How well do first-principles methods describe HfCuGe (I4/mmm)?

Lattice constant c. Calculations give 13.34 Å with DFT-PBEsol. Experiment gives 13.499 Å (single crystal, single-crystal X-ray diffraction).

Lattice constant a. Calculations give 3.741 Å with DFT-PBEsol. Measurements give 3.764 Å (single crystal, single-crystal X-ray diffraction).